Calculated properties

Within PBE+D3, gold indium oxide (AuInO$_2$) (P4mm, tetragonal) (remark: doubtful: it includes the strain energy of another functional's geometry) is found to have an energy of formation of -0.29 eV/atom.
Within DFT-PBE, Mg2SnGeN4 (Pc) (+0.75% biaxial strain in the (100) plane) is found to have a mean electron mass of 0.19 m_e.
Experiment gives Si0.5Ge0.5 (diamond-type random alloy, Fd-3m) a highest zone-centre phonon of 490 cm⁻¹ (film, 300 K, Raman scattering). Within GFN1-xTB (tight binding), SiGe (Ama2) (+0.8% uniaxial strain along [100]) (remark: without LO-TO splitting) is found to have a top optical phonon of 424 cm-1.
Within DFT (LDA), strontium hafnium zirconium oxide (Sr$_3$Hf$_2$ZrO$_9$) (P4/mmm, tetragonal) (remark: doubtful: it includes the strain energy of another functional's geometry) is found to have an energy of formation of -3.66 eV/atom.
ordered CoSi$_{0.5}$Ge$_{0.5}$ (P4/mmm, tetragonal) (ε_[110] = -1%, uniaxial) was studied in vdW-DF2, where its density of states within about 0.2 eV of the Fermi level equals 0.704 states/eV per atom, its mean Fermi velocity equals 3.279 10⁵ m/s, its spin polarisation near the Fermi level equals -45.65 % and its largest spin moment on one atom equals 0.613 μB.
Within PBEsol+D3(BJ), Ga7AlN8 (P3m1) (-2% biaxial strain in the (0001) plane) is found to have a theoretical band gap of 2.22 eV.
SnGeO4 (Cmmm) (+2.4% uniaxial strain along [010], other dimensions held) was studied in DFT-r2SCAN, where its lowest optical phonon at the zone centre (negative if imaginary) equals 139.7 cm⁻¹.
In the lab, SnS (Fm-3m) shows a volume of 24.39 Å³/atom (diffraction). rock-salt SnS (Fm-3m) was studied in PET-OMAD-S (machine-learned potential), where its volume equals 23.6 Å³/atom.
calcium titanium tin oxide (Ca$_2$TiSnO$_6$) (P4/mmm, tetragonal) (under 3 GPa) was studied in rigid-ion Morse (force field), where its volume equals 12.0 Å³/atom.
Ga2Al2SbAs3 (R3m) (+1.5% biaxial strain in the (11-20) plane) was studied in PET-OMat-S (machine-learned potential), where its energy relative to the unstrained cell equals 4.309 meV/atom and its mean in-plane stress, positive in tension equals 1.809 GPa.
Cs$_2$SnBr$_4$Cl$_2$ (I4/mmm, tetragonal) (fixed Rb$_2$SnBr$_4$Cl$_2$ cell) was studied in DFT-r2SCAN, where its theoretical band gap equals 1.92 eV.
ordered K₀.₅Na₀.₅Pt₂Se₁.₅S₁.₅ (Cm, #8) (ε_biax = +0.8% in the (001) plane) was studied in PET-OMAD-S+D3(BJ) (machine-learned potential), where its energy relative to the unstrained cell equals 0.749 meV/atom and its mean in-plane stress, positive in tension equals 0.715 GPa.
iron bismuth iodide (FeBiI) (Pmn2$_1$, orthorhombic) (ε_[001] = -2.25%, uniaxial) was studied in DFT-PBE, where its net moment equals 0.54 μB/atom.
YZnPO (R$\bar{3}$m, rhombohedral) (+1.6% biaxial strain parallel to (10$\bar{1}$0)) was studied in DFT-PBEsol, where its strain normal to the (10-10) plane equals -1.060 %.
GaAlNAs (Pmm2, orthorhombic) was studied in DFT-PBE, where its density of states within about 0.2 eV of the Fermi level equals 0.150 states/eV per atom and its mean Fermi velocity equals 4.506 10⁵ m/s.
B2 YZn (Pm$\bar{3}$m, cubic) (-1% biaxial strain parallel to (111)) was studied in DFT-r2SCAN, where its density of states within about 0.2 eV of the Fermi level equals 0.922 states/eV per atom, its mean Fermi velocity equals 3.714 10⁵ m/s, its energy relative to the unstrained cell equals 2.090 meV/atom and its mean in-plane stress, positive in tension equals -1.524 GPa.
Experiment gives MnTe (P63/mmc) a = 4.38, c = 6.41 Å (diffraction) and a density of 6.14 g/cm³ (α, NiAs type, from older lattice constants, X-ray lattice constants). hexagonal MnTe was studied in DFT-PBE, where its lattice constant a equals 4.100 Å, its lattice constant c equals 6.446 Å, its density equals 6.461 g/cm³, its mean distance to the nearest neighbour equals 2.864 Å, its shortest distance from Te to its first shell of neighbours equals 2.864 Å and its longest distance from Te to its first shell of neighbours equals 2.864 Å.
In the lab, BaTiO3 (phase not stated) shows an electron mass of 10 m_e (smallest effective mass, slightly oxygen-deficient). barium titanium oxide (BaTiO$_3$) (Amm2, orthorhombic) was studied in GLLB-SC, where its mean electron mass equals 1.01 m_e.
Within SevenNet-l3i5 (machine-learned potential), LiZn$_3$SbO$_6$ (R$\bar{3}$c, rhombohedral) is found to have an energy of formation of -1.40 eV/atom.
Within DFT-PBEsol, iron nickel boride (FeNiB$_2$) (Amm2, orthorhombic) (+2.25% shear deformation between [001] and [010]) is found to have a mean distance to the nearest neighbour of 1.951 Å, a shortest distance from Ni to its first shell of neighbours of 2.069 Å and a longest distance from Ni to its first shell of neighbours of 2.142 Å.
WSiC$_2$ (P6$_3$mc, hexagonal) was studied in DFT-PBEsol, where its density of states within about 0.2 eV of the Fermi level equals 0.363 states/eV per atom.
Within DFT-PBEsol, BaNi$_2$P$_2$O$_8$ (R$\bar{3}$, rhombohedral) (remark: doubtful) is found to have a mean electron mass of 7.71 m_e.
Measurements on MgSiN2 (Pna21) find a Poisson's ratio of 0.237 (ceramic), a longitudinal speed of sound of 10.33 km/s (polycrystal), a transverse speed of sound of 5.99 km/s (polycrystal) and a Debye temperature of 900 K (polycrystal, from elastic constants). Within DFT-r2SCAN, MgSiN$_2$ (P3m1, trigonal) is found to have an elastic constant C33 of 336.5 GPa, an elastic constant C44 of 65.01 GPa, a Poisson's ratio (Hill average) of 0.266, a longitudinal speed of sound in a polycrystal of 9.606 km/s, a transverse speed of sound in a polycrystal of 5.428 km/s and an elastic Debye temperature of 812.8 K.
Within DFT-PBE, TiSi$_2$C$_3$ (P3m1, trigonal) (ε_[0001] = +2%, uniaxial) is found to have a volume of 11.5 Å³/atom.
gallium aluminum oxide (GaAlO$_3$) (R$\bar{3}$, rhombohedral) was studied in MACE-MPA-0 (machine-learned potential), where its energy relative to the R3c order equals 13.67 meV/atom.
lead silicide (Pb$_9$Si) (R3m, rhombohedral) was studied in r2SCAN+rVV10 (remark: doubtful: it includes the strain energy of another functional's geometry), where its energy of formation equals 0.30 eV/atom.
A 2D slab of Mg$_2$SiSe$_6$S was studied in revPBE (remark: doubtful), where its ionization energy equals 5.94 eV.
Within PBE+D3(BJ), AuAlSSe (Pmm2, orthorhombic) is found to have an energy of formation of -0.30 eV/atom.
As measured, unstrained CuAlO2 (R-3m) has an electronic permittivity of 5.1 (single crystal, in the basal plane, fit to refractive-index dispersion from interference fringes). Within DFT-PBEsol, 2H-CuAlO$_2$ (P6$_3$/mmc, hexagonal) (+1.2% biaxial strain parallel to (0001)) is found to have a lowest optical phonon at the zone centre (negative if imaginary) of 71.05 cm⁻¹ and a mean electronic relative permittivity of 5.572.
Within DFT-PBEsol, barium tin oxide (BaSnO$_2$) (P4mm, tetragonal) is found to have a theoretical smallest direct gap of 1.445 eV.
Within DFT-PBE, manganese aluminum titanium oxide (MnAl$_2$TiO$_6$) (R3, rhombohedral) (remark: doubtful: it includes the strain energy of another functional's geometry) is found to have an energy of formation of -2.68 eV/atom.
Within PBE0@PBE, ordered Ge$_{1.5}$Si$_{1.5}$N$_4$ (P31c, trigonal) (+2% biaxial strain parallel to (0001)) is found to have a theoretical band gap of 5.36 eV.